BaCu$_2$GeS$_4$ (space group P3$_1$21) was studied in an optimally tuned hybrid with spin-orbit coupling, where its computed band gap equals 2.7 eV. When it is measured, the band gap is 2.49 eV (UV-vis diffuse reflectance).

Fe5Ge (space group P-3m1) was studied in r2SCAN meta-GGA, where its rigidity modulus equals 47 GPa and its Young's modulus equals 129 GPa.

Within r2SCAN meta-GGA, the (10-10) surface of Ti3V2Si3 (space group P63/mcm) is found to have a specific surface energy of 2.5 J m⁻².

Within r2SCAN+rVV10, MgPdBi (space group F$\bar{4}$3m) is found to have a rigidity modulus of 28 GPa and a Young's modulus of 75 GPa.

Cu2SiTe2Se (space group Cmc21) was studied in r2SCAN meta-GGA, where its κ$_{ph}$,a (300 K, r2SCAN BTE) equals 4.92 W/m·K, its b-axis κ$_l$ at T = 300 K obtained by solving the BTE with the r²SCAN functional equals 4.79 W/m·K, its c-axis lattice thermal conductivity at 300 K from the Boltzmann transport equation with r2SCAN equals 5.14 W/m·K, its mean free path above which phonons carry half of the heat at 300 K (Boltzmann transport, r²SCAN) equals 120.5 nm, its lattice contribution to the thermal conductivity at 300 K (directional average, single isotope per element, r2SCAN + BTE) equals 5.03 W/m·K and its Γ$_{4ph}$/Γ$_{total}$ of heat-carrying phonons (r2SCAN, 300 K) equals 13.02 %.

Na$_2$CdSiO$_4$ (space group I$\bar{4}$2m) was studied in r2SCAN meta-GGA, where its volume per atom equals 14 A^3/atom.

Within r2SCAN meta-GGA, Cs$_2$Ti$_4$O$_9$ (caesium tetratitanate) (space group C2/m) is found to have a total magnetic moment per atom of 0.0 μ_B/atom.

YHf$_2$N$_3$ (space group P$\bar{3}$m1) was studied in r2SCAN meta-GGA, where its volume per atom equals 12 A^3/atom.

Within r2SCAN+rVV10, Zr$_4$TaC$_4$ (space group I4/m) (remark: the magnetic order is undecided) is found to have a total magnetic moment per atom of 0.0 μ_B/atom.

a (0001)-oriented Sc$_6$MoO$_{12}$ surface (space group R$\bar{3}$) was studied in r2SCAN+rVV10, where its specific surface energy equals 1.0 J m⁻².

Within r2SCAN meta-GGA, CaMnTe$_2$ (space group R$\bar{3}$m) is found to have a volume per atom of 29 A^3/atom.

Within r2SCAN meta-GGA, Ba$_2$UN$_3$ (space group Cmme) is found to have a computed smallest direct gap of 0.23 eV.